Ta2WB6 (R-3m) / HSE06 / elastic constant C33: 428.7 GPa / elastic constant C44: 198.7 GPa / Poisson's ratio (Hill average): 0.238 / longitudinal speed of sound in a polycrystal: 6.831 km/s / transverse speed of sound in a polycrystal: 4.007 km/s / elastic Debye temperature: 636.5 K
monoclinic La2Rh2Ag (P2/m, no. 10) / PBEsol (remark: doubtful: it relaxed to a cell whose proportions differ from the given one's by over 8%) / lowest optical phonon at the zone centre (negative if imaginary): 46.55 cm⁻¹
orthorhombic BaO3 (Aea2, no. 41), P = 5 GPa / r2SCAN / lowest optical phonon at the zone centre (negative if imaginary): -39.33 cm⁻¹ / mean electronic relative permittivity: 3.115 / long-wavelength refractive index (mean over directions): 1.765
TiRuCN (Pmm2) / TM / calculated band gap: 0.00 eV
triclinic GaAsSSe3 (P1, no. 1) / PBEsol / elastic Debye temperature: 184.6 K
tetragonal strontium tungsten oxide, uniaxial [110] strain of +1.5% / PBEsol (remark: without LO-TO splitting) / highest zone-center phonon: 913 cm-1 [measured: unstrained SrWO4 (I41/a): highest zone-centre phonon = 921 cm⁻¹ (room-temperature Raman scattering)]
SbNbO4 (Cmc21), -0.8% biaxial strain in the (001) plane / PBEsol (remark: without LO-TO splitting) / highest zone-center phonon: 879 cm-1
YPt2Ge2 (I4/mmm) / PBEsol / lowest optical phonon at the zone centre (negative if imaginary): -38.49 cm⁻¹